DFT results

LDA gives Fe3Si in Fm-3m a formation energy from the elements of -0.30 eV/atom. Experiment gives Fe3Si (Fm-3m) a formation enthalpy of -93.8 kJ/mol (298 K). r2SCANh gives Ca(OH)2 in P-3m1 (remark: the highest polar mode's) an ωTO(Γ) of 3855 cm⁻¹. PBEsol predicts that B33 HfPt in Cmcm has a formation energy from the elements of -1.11 eV/atom. Experimentally, HfPt (Cmcm) has a formation enthalpy of -226 kJ/mol (experimental value quoted from Gachon et al.). AM05 gives WB4 in P63/mmc a length of lattice vector a of 2.930 Å and a c-axis lattice parameter of 10.948 Å. LDA predicts that Ag3PO4 in P-43n has a formation energy from the elements of -1.22 eV/atom. When it is measured, the formation enthalpy is -990 kJ/mol (cubic, 298 K). vdW-DF2 gives LiIn in Fd-3m (remark: from a calculation that gave no moduli) a second-order elastic constant C11 of 16.4 GPa, a second-order elastic constant C12 of 26.5 GPa, a second-order elastic constant C13 of 26.5 GPa, a second-order elastic constant C33 of 16.4 GPa, a second-order elastic constant C44 of 7.9 GPa and a second-order elastic constant C66 of 7.9 GPa. In the lab, LiIn (Fd-3m) shows a C11 of 55.89 GPa (single crystal, 293 K, ultrasonic), a C12 of 41.69 GPa (single crystal, 293 K, ultrasonic) and a C44 of 26.66 GPa (single crystal, 293 K, ultrasonic). PBE+D3 gives Yb2CdS4 thiospinel a formation energy from the elements of -1.42 eV/atom. r²SCAN predicts that Mn3O4 in I41/amd (remark: without LO-TO splitting) has a top zone-centre optical mode of 629 cm⁻¹. Experiment gives it a highest zone-centre phonon of 660 cm⁻¹ (tetragonal spinel, single crystal, 300 K, Raman scattering).